[DFT (r2SCAN)] CaPdAg4 (F-43m), under biaxial strain of -1% in the (111) plane: lattice parameter a = 7.697 angstrom, mass density = 8.421 g/cm^3, mean NN distance = 2.860 angstrom, distance from calcium to the closest atom in its first coordination shell = 3.171 angstrom, d_max from Ca to its first coordination shell = 3.373 angstrom, strain perpendicular to the (111) plane = 0.937 %
[DFT-PBEsol] SnTiGe2Te2 (P4mm), uniaxial strain ∥ [001]: +1.2%: lattice parameter a = 3.822 angstrom, cell parameter along the c axis = 9.027 angstrom, mass density = 7.142 g/cm^3, mean NN distance = 2.863 angstrom, distance from tin to the closest atom in its first coordination shell = 3.022 angstrom, d_max from Sn to its first coordination shell = 3.114 angstrom
[DFT (r2SCAN)] BaCa2P2 (P-3m1): lattice parameter a = 4.767 angstrom, cell parameter along the c axis = 7.853 angstrom, mass density = 3.002 g/cm^3, mean NN distance = 2.980 angstrom, distance from barium to the closest atom in its first coordination shell = 3.423 angstrom, d_max from Ba to its first coordination shell = 3.423 angstrom
[DFT (r2SCAN)] orthorhombic tungsten monophosphide, under biaxial strain of +3% in the (001) plane: lattice parameter a = 5.909 angstrom, lattice parameter b = 3.364 angstrom, cell parameter along the c axis = 6.067 angstrom, mass density = 11.83 g/cm^3, mean NN distance = 2.472 angstrom, distance from tungsten to the closest atom in its first coordination shell = 2.472 angstrom; vs lab value: WP (MnP-type orthorhombic, Pnma): a = 5.722, b = 3.243, c = 6.211 Å (300 K, Pnma setting, powder X-ray diffraction, on the paper's own axes); unstrained WP (Pnma): density 12.4 g/cm³
[DFT (r2SCAN)] Mg6CdZnS8 (P4/mmm): lattice parameter a = 5.235 angstrom, cell parameter along the c axis = 10.42 angstrom, mass density = 3.373 g/cm^3, mean NN distance = 2.567 angstrom
[DFT (r2SCAN)] ordered Ge1.5Si1.5C (Pmm2), pressure: 3 GPa: lattice parameter a = 3.494 angstrom, lattice parameter b = 3.533 angstrom, cell parameter along the c axis = 10.03 angstrom, mass density = 4.376 g/cm^3, mean NN distance = 2.119 angstrom, distance from silicon to the closest atom in its first coordination shell = 2.004 angstrom
[DFT (r2SCAN)] Ba2SrCaAg (P4/mmm): lattice parameter a = 6.530 angstrom, cell parameter along the c axis = 6.065 angstrom, mass density = 3.276 g/cm^3, mean NN distance = 3.410 angstrom
[hybrid DFT (HSE06)] Sr2HgP2 (I4/mmm): lattice parameter a = 4.418 angstrom, cell parameter along the c axis = 16.05 angstrom, mass density = 4.643 g/cm^3, mean NN distance = 2.640 angstrom
[DFT (r2SCAN)] Hg7Se6Te (R3m), pressure: 1.5 GPa: lattice parameter a = 4.370 angstrom, cell parameter along the c axis = 74.95 angstrom, mass density = 8.061 g/cm^3, mean NN distance = 2.660 angstrom, distance from mercury to the closest atom in its first coordination shell = 2.625 angstrom, d_max from Hg to its first coordination shell = 2.810 angstrom
[hybrid DFT (HSE06)] Bi4Se3O4 (Amm2), -1.2% biaxial strain in the (010) plane: lattice parameter a = 8.243 angstrom, lattice parameter b = 3.939 angstrom, cell parameter along the c axis = 13.15 angstrom, mass density = 8.844 g/cm^3, mean NN distance = 2.392 angstrom, distance from oxygen to the closest atom in its first coordination shell = 2.241 angstrom
[DFT (r2SCAN)] ordered Sn0.375Si0.125Ge0.5 (Amm2): lattice parameter a = 4.231 angstrom, lattice parameter b = 8.464 angstrom, cell parameter along the c axis = 12.03 angstrom, mass density = 5.202 g/cm^3, mean NN distance = 2.535 angstrom, distance from silicon to the closest atom in its first coordination shell = 2.518 angstrom
[DFT (r2SCAN)] ordered Mg0.5Zn0.5O (P-4m2): lattice parameter a = 3.240 angstrom, cell parameter along the c axis = 4.498 angstrom, mass density = 4.280 g/cm^3, mean NN distance = 1.968 angstrom
[DFT (r2SCAN)] CaAgZnSi2 (I-4m2), under biaxial strain of +1.5% in the (001) plane: lattice parameter a = 4.253 angstrom, cell parameter along the c axis = 10.38 angstrom, mass density = 4.765 g/cm^3, mean NN distance = 2.597 angstrom, distance from calcium to the closest atom in its first coordination shell = 3.222 angstrom, d_max from Ca to its first coordination shell = 3.356 angstrom
[DFT (r2SCAN)] tetra-auricupride (AuCu), uniaxial strain ∥ [001]: -1.6% (remark: doubtful: the k-mesh, or the interpolation on it, may be too coarse): lattice parameter a = 2.828 angstrom, cell parameter along the c axis = 3.628 angstrom, d_max from Cu to its first coordination shell = 2.828 angstrom, mean ε_trans = 0.740 %; vs lab value: unstrained AuCu (P4/mmm): a = 2.8, c = 3.67 Å (X-ray diffraction)
[DFT (r2SCAN)] ScZrTe (P4/nmm): lattice parameter a = 4.119 angstrom, cell parameter along the c axis = 8.059 angstrom, mass density = 6.406 g/cm^3, mean NN distance = 2.916 angstrom
[r2SCAN+rVV10] PtGeS2Se (C2/m): lattice parameter a = 14.47 angstrom, lattice parameter b = 3.526 angstrom, cell parameter along the c axis = 9.415 angstrom, mass density = 6.036 g/cm^3, mean NN distance = 2.290 angstrom, angle between the a and c axes of the conventional cell = 109.7 °
[DFT (r2SCAN)] Sc2GeTe (P6_3/mmc), uniaxial strain ∥ [11-20]: +2.4%: lattice parameter a = 4.027 angstrom, cell parameter along the c axis = 13.29 angstrom, mass density = 5.088 g/cm^3, mean NN distance = 2.794 angstrom, distance from scandium to the closest atom in its first coordination shell = 2.727 angstrom, d_max from Sc to its first coordination shell = 3.019 angstrom
[hybrid DFT (HSE06)] RbCrTe2 (R3m): lattice parameter a = 4.166 angstrom, cell parameter along the c axis = 24.87 angstrom, mass density = 5.233 g/cm^3, mean NN distance = 3.001 angstrom, mean bond length at the Te site for 3-fold coordination = 2.798 angstrom
[r2SCAN+D3(BJ)] Mo2SSe2Te (R3m), +2.4% biaxial strain in the (0001) plane: lattice parameter a = 3.404 angstrom, cell parameter along the c axis = 38.57 angstrom, mass density = 6.555 g/cm^3, mean NN distance = 2.540 angstrom, distance from sulfur to the closest atom in its first coordination shell = 2.453 angstrom, d_max from S to its first coordination shell = 2.453 angstrom
[DFT (r2SCAN)] MgZn3Se3Te (P3m1): lattice parameter a = 4.134 angstrom, cell parameter along the c axis = 13.56 angstrom, mass density = 4.841 g/cm^3, mean NN distance = 2.497 angstrom
[hybrid DFT (HSE06)] InNbO4 (indium orthoniobate) (P2/c): lattice parameter a = 4.843 angstrom, lattice parameter b = 5.791 angstrom, cell parameter along the c axis = 5.140 angstrom, mass density = 6.261 g/cm^3, mean NN distance = 1.946 angstrom, angle between the a and c axes of the conventional cell = 91.11 °; vs lab value: a = 4.836, b = 5.771, c = 5.144 Å (powder X-ray diffraction, on the paper's own axes)
[hybrid DFT (HSE06)] Rb2HfCl2I4 (C2/m), uniaxial strain ∥ [100]: +1%: lattice parameter a = 13.32 angstrom, lattice parameter b = 8.253 angstrom, cell parameter along the c axis = 6.829 angstrom, mass density = 4.191 g/cm^3, mean NN distance = 2.870 angstrom, distance from chlorine to the closest atom in its first coordination shell = 2.428 angstrom
[DFT (r2SCAN)] La2LuScO6 (P2_1/c): lattice parameter a = 5.746 angstrom, lattice parameter b = 5.908 angstrom, cell parameter along the c axis = 10.03 angstrom, mass density = 7.053 g/cm^3, mean NN distance = 2.176 angstrom, angle between the a and c axes of the conventional cell = 124.8 °
[DFT (r2SCAN)] AlBN2 (P-4m2), pressure: 2 GPa: lattice parameter a = 2.790 angstrom, cell parameter along the c axis = 8.183 angstrom, mass density = 3.430 g/cm^3, mean NN distance = 1.709 angstrom, distance from aluminum to the closest atom in its first coordination shell = 1.825 angstrom, d_max from Al to its first coordination shell = 1.832 angstrom
[DFT-PBEsol] P2O3 (diphosphorus trioxide) (Fdd2) (remark: doubtful): lattice parameter a = 5.208 angstrom, cell parameter along the c axis = 8.351 angstrom
[DFT (r2SCAN)] Ti2MoAl (Fm-3m): lattice parameter a = 6.334 angstrom, mass density = 5.715 g/cm^3, mean NN distance = 2.743 angstrom
[DFT (r2SCAN)] beta-zirconium monosilicide (Cmcm), under biaxial strain of +3% in the (010) plane: lattice parameter a = 3.883 angstrom, lattice parameter b = 9.825 angstrom, cell parameter along the c axis = 3.872 angstrom, mass density = 5.365 g/cm^3, mean NN distance = 2.606 angstrom, distance from silicon to the closest atom in its first coordination shell = 2.474 angstrom; vs lab value: ZrSi (Cmcm): a = 3.764, b = 9.917, c = 3.748 Å (diffraction, on the paper's own axes); unstrained ZrSi (phase not stated): density 5.56 g/cm³ (X-ray)
[r2SCAN+D3(BJ)] SiC (carborundum) (Cmmm), under biaxial strain of +1.6% in the (001) plane: lattice parameter a = 3.851 angstrom, lattice parameter b = 9.780 angstrom, cell parameter along the c axis = 3.128 angstrom, mass density = 2.260 g/cm^3, mean NN distance = 1.626 angstrom, distance from carbon to the closest atom in its first coordination shell = 1.374 angstrom; vs lab value: unstrained SiC (phase not stated): density 3.22 g/cm³ (true density)
[DFT (r2SCAN)] Cu2B2S3Se (C2), under biaxial strain of -2% in the (001) plane: lattice parameter a = 10.23 angstrom, lattice parameter b = 4.913 angstrom, cell parameter along the c axis = 5.183 angstrom, mass density = 4.681 g/cm^3, mean NN distance = 2.024 angstrom, distance from copper to the closest atom in its first coordination shell = 2.244 angstrom
[DFT (r2SCAN)] Au2CuSbSe4 (I-42m), pressure: 0.5 GPa: lattice parameter a = 5.803 angstrom, cell parameter along the c axis = 12.01 angstrom, mass density = 7.352 g/cm^3, mean NN distance = 2.470 angstrom, distance from copper to the closest atom in its first coordination shell = 2.394 angstrom, d_max from Cu to its first coordination shell = 2.394 angstrom
[DFT (r2SCAN)] Sc2InN3 (I4/mmm), under biaxial strain of +0.75% in the (001) plane: lattice parameter a = 3.247 angstrom, cell parameter along the c axis = 13.68 angstrom, mass density = 5.684 g/cm^3, mean NN distance = 2.236 angstrom, distance from scandium to the closest atom in its first coordination shell = 2.207 angstrom, d_max from Sc to its first coordination shell = 2.296 angstrom
[DFT (r2SCAN)] Ta2WMo2 (I4mm): lattice parameter a = 3.201 angstrom, cell parameter along the c axis = 16.08 angstrom, mass density = 14.87 g/cm^3, mean NN distance = 2.747 angstrom